DFT results

formula	symmetry	method	remark	result	measured
P63/mmc Ti(10-11) on Pm-3n Nb3Te(110)	-	r2SCAN+rVV10	-	ideal work of separation 4.58 J/m²; minimum distance across the interface d_min 2.50 Å; contact potential difference 0.346 eV	-
film of triclinic HfZrO4(001) [baddeleyite (001)] on SrSe(100), fit 2	-	r2SCAN+rVV10 with HSE06 band edges	-	VBO (HfZrO4 − SrSe) -2.50 eV; CBO (HfZrO4 − SrSe) -0.0743 eV	-
Mg2PN3	Cmc21	r²SCAN	-	net magnetization 0.00 μB per atom	-
Lu2O3(100)/SnO(001)	-	r2SCAN+rVV10	-	ideal work of separation 0.681 J/m²; minimum distance across the interface d_min 2.21 Å; interface dipole potential step ΔV -0.560 eV	-
VB2(10-12)/InBi(001)	-	r2SCAN+rVV10	-	ideal work of separation 1.96 J/m²; minimum distance across the interface d_min 2.43 Å; contact potential difference -0.576 eV	-
film of rhombohedral InSe(0001) on Ag2BaSnS4(010)	-	r2SCAN+rVV10 with HSE06 band edges	-	VBO (InSe − Ag2BaSnS4) -0.431 eV; CBO (InSe − Ag2BaSnS4) -0.627 eV	-
P63/mmc InSe(0001) on Fm-3m SnTe(111)	-	r2SCAN+rVV10	-	ideal work of separation 0.204 J/m²; minimum distance across the interface d_min 3.27 Å; interface dipole potential step ΔV -0.0333 eV	-
NiAl(110)/NiO(100)	-	r2SCAN+rVV10	-	minimum distance across the interface d_min 1.89 Å; interface dipole potential step ΔV 0.950 eV	-
V(111)/Ru(0001)	-	r2SCAN+rVV10	-	ideal work of separation 5.51 J/m²; minimum distance across the interface d_min 2.38 Å; contact potential difference -1.45 eV	-
C2TaTi2	C2/c	r²SCAN	-	theoretical density 8.02 g/cm³; formation energy with respect to competing phases 71 meV/atom; E_coh per atom 7.32 eV/atom; electronic DOS g(E_F) 0.40 per eV per atom	-
film of LiO(10-10) on AlInP2(100) [zincblende (110)]	-	r2SCAN+rVV10 with HSE06 band edges	-	VBO (LiO − AlInP2) -0.0365 eV; CBO (LiO − AlInP2) 2.14 eV	-
CoCr5V6	Immm	r2SCAN+rVV10	-	E_f -0.03 eV/atom	-
Cu2O2Sr	I41/amd	HSE	-	theoretical E_g (direct) 3.19 eV; theoretical band gap with SOC 3.14 eV	band gap 3.3 eV, band gap 3.2 eV (p-type)
Ni3Bi/a-HfO2 interface	-	r2SCAN with HSE06 band edges	a learned potential made the glass; doubtful	hole injection barrier 3.69 eV	-
Co/ZnSe(110)	-	r2SCAN with HSE06 band edges	this method failed a lab check: a barrier's change between two contacts on one III–V crystal; this method failed a lab check: a barrier's change between two nitrides or other such compounds on Si or Ge	electron injection barrier 0.838 eV; hole injection barrier 1.45 eV	Co on ZnSe: Schottky barrier for electrons 1.72 eV
CoNb on amorphous ZrO2	-	r2SCAN with HSE06 band edges	a learned potential made the glass; doubtful	hole injection barrier 3.95 eV	-